Formula; Symmetry; Case; Method; Result; experimental value
hexagonal SnNbS2; P63/mmc; O replacing S (O_S), 25% O doping; r2SCAN meta-GGA; "lattice parameter along the a axis 3.258 angstrom; lattice parameter c 16.69 angstrom; average distance from the impurity site to the 3 nearest atoms 2.221 angstrom; lattice volume change on a per-atom basis -8.758 %"; -
trigonal NbHfCN; P3m1; H replacing N (H_N), site fraction 1/9; GGA-PBEsol; "lattice parameter along the a axis 3.107 angstrom; lattice parameter c 5.363 angstrom; average distance from the impurity site to the 6 nearest atoms 2.284 angstrom; lattice volume change on a per-atom basis -0.050 %"; -
tetragonal Ti8N5; P-4m2; C replacing N (C_N) (site 2 of 4), site fraction 1/10; r2SCAN meta-GGA; "lattice parameter along the a axis 4.195 angstrom; lattice parameter c 8.630 angstrom; average distance from the impurity site to the 6 nearest atoms 2.112 angstrom; lattice volume change on a per-atom basis 0.762 %"; -
monoclinic titanium trisulfide (TiS3); P21/m; Sc replacing Ti (Sc_Ti), 25% Sc doping; r2SCAN+D3(BJ); "lattice parameter along the a axis 5.033 angstrom; length of lattice vector b 3.409 angstrom; lattice parameter c 8.919 angstrom; average distance from the impurity site to the 8 nearest atoms 2.631 angstrom; lattice volume change on a per-atom basis 3.286 %"; -
nevskite (bismuth monoselenide); P-3m1; -; PBE+D3(BJ); "lattice parameter along the a axis 4.220 angstrom; lattice parameter c 22.63 angstrom"; a = 5.99 Å (298 K)
LuH3O3; P63; Ti substituting for Lu, 1 in 4; GGA-PBEsol; "lattice parameter along the a axis 6.281 angstrom; lattice parameter c 3.255 angstrom; average distance from the impurity site to the 15 nearest atoms 2.352 angstrom; lattice volume change on a per-atom basis -0.653 %"; -
rhombohedral Co3FeS8; R-3; Cl replacing S (Cl_S) (next to 3 Co and 1 S), site fraction 1/16; GGA-PBE; "lattice parameter along the a axis 7.723 angstrom; lattice parameter c 9.598 angstrom; average distance from the impurity site to the 4 nearest atoms 2.419 angstrom; lattice volume change on a per-atom basis 0.481 %"; -
HfCoNiSi2; I-4m2; -; GGA-PBE; "lattice parameter along the a axis 3.737 angstrom; lattice parameter c 9.706 angstrom"; -
orthorhombic magnesium germanium nitride; Pna21; Cu replacing Mg (Cu_Mg), site fraction 1/8; DFT-LDA; "lattice parameter along the a axis 5.426 angstrom; length of lattice vector b 6.567 angstrom; lattice parameter c 5.128 angstrom; average distance from the impurity site to the 4 nearest atoms 2.026 angstrom; lattice volume change on a per-atom basis -0.738 %"; -
monoclinic silver carbonate (Ag2CO3); P21/m; -; GGA-PBE; "lattice parameter along the a axis 3.351 angstrom; length of lattice vector b 9.747 angstrom; lattice parameter c 5.061 angstrom; density 5.595 g cm⁻³; nearest-neighbor distance averaged over all atoms 1.604 angstrom; angle β between the conventional lattice vectors a and c 98.00 degrees"; a = 4.852, b = 9.549, c = 3.254 Å (295 K, synchrotron X-ray powder diffraction, on the paper's own axes), density = 6.08 g/cm³ (298 K)
trigonal Mo2Se3Te; P3m1; Sc replacing Mo (Sc_Mo) (next to 3 Se and 3 Te), site fraction 1/8; r2SCAN+D3(BJ); "lattice parameter along the a axis 3.381 angstrom; lattice parameter c 13.28 angstrom; average distance from the impurity site to the 6 nearest atoms 2.724 angstrom; lattice volume change on a per-atom basis 1.438 %"; -
NbWCN; Pmm2; Hf substituting for W, under -4.5% of biaxial strain in the (010) plane (on the ordered crystal's own axes), 1 in 8; GGA-PBEsol; "lattice parameter along the a axis 2.711 angstrom; length of lattice vector b 3.045 angstrom; lattice parameter c 4.848 angstrom; average distance from the impurity site to the 6 nearest atoms 2.200 angstrom; lattice volume change on a per-atom basis 0.891 %"; -
gallium nitride (GaN); -; -; GGA-PBEsol; "lattice parameter along the a axis 3.181 angstrom; lattice parameter c 5.184 angstrom"; a = 3.189, c = 5.185 Å (300 K)
Cd2SeTe; P3m1; -; DFT-LDA; "lattice parameter along the a axis 4.395 angstrom; lattice parameter c 7.203 angstrom; density 5.945 g cm⁻³; nearest-neighbor distance averaged over all atoms 2.651 angstrom; minimum interatomic distance 2.604 angstrom"; -
strontium (Sr); -; (10-10)-oriented film, ca. 11 Å thick; GGA-PBEsol; "lattice parameter along the a axis 4.175 angstrom; length of lattice vector b 6.923 angstrom; nearest-neighbor distance averaged over all atoms 4.125 angstrom; thickness d from the bottommost to the topmost atom 8.401 angstrom"; -
ZrMoS4; P-6m2; I substituting for S (next to 3 Zr), under -1.6% of biaxial strain in the (0001) plane, 1 in 16; PBE+D3(BJ); "lattice parameter along the a axis 3.284 angstrom; lattice parameter c 12.52 angstrom; average distance from the impurity site to the 3 nearest atoms 2.916 angstrom; lattice volume change on a per-atom basis 3.567 %"; -
monoclinic AgNa4Cl5; C2/m; Se replacing Cl (Se_Cl) (site 3 of 3), site fraction 1/15; r2SCAN meta-GGA; "lattice parameter along the a axis 6.810 angstrom; length of lattice vector b 19.77 angstrom; lattice parameter c 3.978 angstrom; average distance from the impurity site to the 6 nearest atoms 2.783 angstrom; lattice volume change on a per-atom basis 0.381 %"; -
vacancy-ordered double perovskite Cs2SnBr6; Fm-3m; Se substituting for Br, 4.17% Se; GGA-PBEsol; "lattice parameter along the a axis 10.79 angstrom; average nearest-neighbor distance at the doped site 2.572 angstrom; lattice volume change on a per-atom basis -0.430 %"; -
β-Sn3N4; P63/m; -; GGA-PBE; "lattice parameter along the a axis 8.917 angstrom; lattice parameter c 3.463 angstrom; density 5.740 g cm⁻³; nearest-neighbor distance averaged over all atoms 2.047 angstrom; minimum interatomic distance 2.043 angstrom"; Sn3N4 (γ, spinel, Fd-3m): density = 7.42 g/cm³
monoclinic Pb3S2Se; P2/m; Sb replacing Se (Sb_Se), site fraction 1/4; GGA-PBEsol; "lattice parameter along the a axis 7.328 angstrom; length of lattice vector b 4.201 angstrom; lattice parameter c 10.41 angstrom; average distance from the impurity site to the 6 nearest atoms 3.037 angstrom; lattice volume change on a per-atom basis 0.360 %"; -
monoclinic Sn2SSe3; C2/m; -; PBE+D3(BJ); "lattice parameter along the a axis 13.61 angstrom; length of lattice vector b 3.802 angstrom; lattice parameter c 13.14 angstrom; density 5.632 g cm⁻³; nearest-neighbor distance averaged over all atoms 2.656 angstrom; angle β between the conventional lattice vectors a and c 118.6 degrees"; -
titanium nitride (TiN); -; Bi replacing Ti (Bi_Ti), site fraction 1/16; GGA-PBE; "lattice parameter along the a axis 4.316 angstrom; average distance from the impurity site to the 6 nearest atoms 2.287 angstrom; lattice volume change on a per-atom basis 4.951 %"; -
3R-MoSe2; R3m; S substituting for Se (site 2 of 2), 1 in 24; r2SCAN+D3(BJ); "lattice parameter along the a axis 3.299 angstrom; lattice parameter c 19.43 angstrom; average distance from the impurity site to the 3 nearest atoms 2.403 angstrom; lattice volume change on a per-atom basis -0.433 %"; -
monoclinic Al7Cu; C2/m; (001) biaxial strain ε = -3.6% (a {111} plane of the underlying cubic structure); GGA-PBEsol; "lattice parameter along the a axis 9.349 angstrom; length of lattice vector b 5.420 angstrom; lattice parameter c 4.948 angstrom"; -